TASK run on AuO in C2/m finished: calculated band gap = 0.2 eV
r²SCAN+D3(BJ) run on Te₂As₂S, free-standing 2D crystal, bilayer, one layer rotated by 180°, Te directly above S finished: calculated band gap = 1.0 eV
r²SCAN run on TaCoNiSi₃ in R3m finished: calculated band gap = 0.0 eV
HSE12 run on Ca2ZnCdP2 in Cm, 1 + 1 superlattice finished: calculated band gap = 1.6 eV
MVS run on FeCoPt₆ in Fm3̄m, 1/1 superlattice finished: calculated band gap = 0.0 eV
r²SCAN-L run on ReGaSi in P4/nmm finished: calculated band gap = 0.3 eV
optB88-vdW run on ScZrN₂ in P4/mmm finished: calculated band gap = 0.0 eV
HSE06 run on GdErB₃C₂ in Pmmm, 2/2 superlattice finished: calculated band gap = 0.0 eV
HSE06 run on Ti₂Al₃Pt₃ in R3̄m, 2/2 superlattice finished: calculated band gap = 0.0 eV
WC run on CoSnPb in P4/mbm, 1/1 superlattice finished: calculated band gap = 0.0 eV
HSE06 run on YSeF in C2/m finished: calculated band gap = 3.4 eV
PBEsol run on tetragonal Mo₂B finished: calculated band gap = 0.0 eV; vs expt.: band gap 0 eV (a metal, no gap)
HSE12 run on Ba₂MgZnN in P4/mmm finished: calculated band gap = 0.0 eV
HSE06 run on K₂AlInSb₂ in Cm, 3/3 superlattice finished: calculated band gap = 0.6 eV
LDA (VWN) run on Po₂Bi₂S, free-standing 2D crystal finished: calculated band gap = 0.6 eV
SG4 run on InS in Fm3̄m finished: calculated band gap = 0.0 eV; vs expt.: InS (Pnnm): band gap 1.9 eV (single crystal, 300 K, optical measurements)